Calculated properties

At the PBEsol level, Ta2HfTiO8 (Immm) shows an atomic volume of 11.6 Å3/atom.
According to GFN1-xTB (tight binding), MnP-type nickel monosilicide (+2.25% [100]/[010] shear strain) (remark: doubtful: it relaxed to a cell whose proportions differ from the given one's by over 8%) has an energy difference ΔE with respect to the unstrained lattice of 0.763 meV per atom and a shear stress of 0.829 GPa.
At the r2SCAN level, YSiGeNbO8 (I-4m2, No. 119) shows an atomic volume of 11.5 Å3/atom.
At the HSE06 level, a two-dimensional (2D) nanosheet of Bi4Sb2Se9 shows a computed direct gap E_g,dir of 1.239 eV.
At the PBEsol level, PbGe (P63mc, No. 186) shows a N(E) within ~0.2 eV of E_F of 0.162 states/eV per atom and an average band velocity magnitude at E_F of 4.181 10⁵ m/s.
According to PW91, Cd2Hg2STe3 (Pm, No. 6) has a formation enthalpy of -0.34 eV atom⁻¹.
According to PBEsol, CoPtPd (P3m1) has an atomic volume of 13.6 Å3/atom.
At the PBEsol level, GaN (gallium nitride) shows an atomic volume of 11.8 Å3/atom. In experiments on it, the volume is 11.52 Å³/atom (diffraction).
According to PBEsol, AgInSe2 (silver indium selenide) (P3m1, No. 156) (remark: without LO-TO splitting) has an ω_max(Γ) of 214 cm-1. In the lab, AgInSe2 (I-42d) shows a highest zone-centre phonon of 219 cm⁻¹ (single crystal, polarised far-infrared reflectivity at room temperature).
At the PBE+D3(BJ) level, WReS2Se2 (P3m1) shows a ρ_calc of 8.996 g cm⁻³, an avg. NN distance r_NN of 2.441 Å, a cell length a of 3.188 Å, a cell length c of 24.84 Å and a mean bond length between the W site and its 6 nearest neighbours of 2.467 Å.
According to SevenNet-0 (machine-learned potential), Fe4B3 (C2/c, No. 15) has a compression modulus of 257 GPa.
At the GFN1-xTB (tight binding) level, SnSi2Ge3 (Imm2, No. 44) (+0.5% uniaxial deformation along [001]) (remark: without LO-TO splitting) shows an ω_max(Γ) of 350 cm-1.